When Pd12Cu6Sn [R-3] is calculated with DFT-r2SCAN, the E_form is -0.16 eV atom⁻¹.
We ran r2SCAN+rVV10 on Hg8Cd15WSe16S8 [P1] and found that its E_form is -0.47 eV atom⁻¹.
We ran DFT-r2SCAN on Na3PdAs3 [Pnma] and found that its E_form is -0.43 eV atom⁻¹.
When VAl35As18P18 [Pm] is calculated with r2SCANh, the E_form is -0.69 eV atom⁻¹.
When Mg4Pt2GaSi [P-6m2] is calculated with r2SCAN+rVV10, the E_form is -0.68 eV atom⁻¹.
We ran DFT-r2SCAN on Sc6Pd7Ga16 [Fm-3m] and found that its E_form is -0.65 eV atom⁻¹.
We ran DFT-r2SCAN on K4Sn3Se8 [Ccce] and found that its E_form is -0.94 eV atom⁻¹.
When Sr2NdMn2O7 [I4/mmm] is calculated with DFT-r2SCAN, the E_form is -2.87 eV atom⁻¹.
We ran r2SCAN+rVV10 on Hg4CdTeSe4 [I-4m2] and found that its E_form is -0.31 eV atom⁻¹.
We ran DFT-r2SCAN on V2Mn4Al3 [I4/mmm] and found that its E_form is -0.27 eV atom⁻¹.
We ran DFT-HSE06 on rock-salt EuO and found that its E_form is -2.74 eV atom⁻¹. As measured, it has a formation enthalpy of -592 kJ/mol (298 K).
We ran DFT-HSE06 on V2O3(SeO4)2 [C2/c] and found that its E_form is -1.33 eV atom⁻¹.
When Mg5SeS4 [I4/mmm] is calculated with DFT-r2SCAN, the E_form is -1.62 eV atom⁻¹.
We ran DFT-r2SCAN on SrLaMgNbO6 [Pc] (no spin) and found that its E_form is -3.33 eV atom⁻¹.
We ran HSE06+D3 on Cd2ZnO3 [P-3m1] and found that its E_form is -1.18 eV atom⁻¹.
We ran r2SCAN+rVV10 on ErCuS2 [Pnma] and found that its E_form is -1.62 eV atom⁻¹.
When HfSiO4 [F-43m] is calculated with DFT-r2SCAN, the E_form is -3.23 eV atom⁻¹. Experimentally, HfSiO4 (I41/amd) has a formation enthalpy of -2050 kJ/mol (powder, 298 K, drop solution calorimetry).
We ran r2SCAN+D4 on hexagonal Ge2Sb2Te5 [P-3m1] and found that its E_form is -0.07 eV atom⁻¹. As measured, it has a formation enthalpy of -96.16 kJ/mol (layered tetradymite-like, 298 K, silver-saturated, extrapolated from 455-505 K, EMF of galvanic cells).
When Sb4Te3Se3 [Pmc2_1] is calculated with r2SCAN+rVV10, the E_form is -0.18 eV atom⁻¹.
We ran DFT-r2SCAN on Sc4Si2N [Pbam] and found that its E_form is -0.95 eV atom⁻¹.
When SrNi4O8 [R-3m] is calculated with DFT-HSE06, the E_form is -1.26 eV atom⁻¹.
We ran DFT-r2SCAN on Al2SnO4 [Ama2] and found that its E_form is -2.68 eV atom⁻¹.
When Sr7CaMn4Sb4O24 [I-4] is calculated with DFT-HSE06, the E_form is -2.28 eV atom⁻¹.
We ran r2SCAN+U on Fe4Ti2O9 [P1] and found that its E_form is -2.29 eV atom⁻¹.